Calculations on cubic FeGa3N4 in P-43m with PBEsol (remark: not the ground state) yield a V/N of 11.4 Å3/atom.

With r2SCAN, we obtain for tetragonal BaGa in I4/mmm a V/N of 32.1 Å3/atom.

Calculations on Ca2Pd2Ge in C2/c with MACE-MPA-0 (machine-learned potential) yield a V/N of 21.6 Å3/atom.

Calculations on orthorhombic GeKNO in Pca21 with PBEsol yield a V/N of 15.1 Å3/atom.

With r2SCAN, we obtain for orthorhombic GeSiZr3 in Cmmm a V/N of 19.1 Å3/atom.

With PET-OMAD-S (machine-learned potential), we obtain for BaCaMg4Bi4 in Cmmm a V/N of 30.3 Å3/atom.

With SevenNet-0 (machine-learned potential), we obtain for PtPdSi4 in R-3m a V/N of 16.4 Å3/atom.

With r²SCAN+D3(BJ), we obtain for triclinic Au3Br2ClTe6 in P1 a V/N of 29.3 Å3/atom.

With PET-OMAD-S (machine-learned potential), we obtain for tetragonal AuGe2Zr in P4/nmm a V/N of 17.6 Å3/atom.

With HSEsol, we obtain for monoclinic Ag4NbPt in P2/m a V/N of 16.4 Å3/atom.

With GFN1-xTB (tight binding), we obtain for orthorhombic ordered Ga0.25Al0.75Sb0.25P0.25As0.5 in Amm2 a V/N of 23.0 Å3/atom.

With MACE-MPA-0 (machine-learned potential), we obtain for monoclinic Nb2Ru3Ta10 in Cm a V/N of 17.2 Å3/atom.

With r2SCAN, we obtain for orthorhombic ordered MgCo2As0.5P1.5 in Amm2 a V/N of 13.1 Å3/atom.

With PBEsol, we obtain for monoclinic CoSiTi in C2/m a V/N of 14.1 Å3/atom.

Calculations on monoclinic Ir2Ni8Zn in C2/m with SevenNet-0 (machine-learned potential) yield a V/N of 11.7 Å3/atom.

With rev-vdW-DF2, we obtain for monoclinic Ag2F4RuS2 in C2/m a V/N of 15.0 Å3/atom.

With PET-OMAD-S (machine-learned potential), we obtain for Ag2AlBS4 in C2 a V/N of 18.1 Å3/atom.

With r2SCAN, we obtain for Ag6SiSO8 in I41/amd a V/N of 13.5 Å3/atom. Experiment gives Ag6SiSO8 (I41/amd) a volume of 13.75 Å³/atom (diffraction).

With PBEsol, we obtain for Fe3Co3Pt in I4mm a V/N of 11.6 Å3/atom.

Calculations on orthorhombic Cs2LiSb in Cmcm with HSE06 yield a V/N of 44.1 Å3/atom.

With vdW-DF3-opt2, we obtain for orthorhombic P2SSbSc4 in Cmmm a V/N of 19.6 Å3/atom.

With r²SCAN+rVV10, we obtain for orthorhombic La2Pd2Pt in Immm a V/N of 22.6 Å3/atom.

Calculations on tetragonal Br4Cs2I2Tc in I4/mmm with PET-OMat-S (machine-learned potential) yield a V/N of 40.9 Å3/atom.

Calculations on orthorhombic AuNi2Pt2Sc in Imm2 with PET-OMat-S (machine-learned potential) yield a V/N of 15.3 Å3/atom.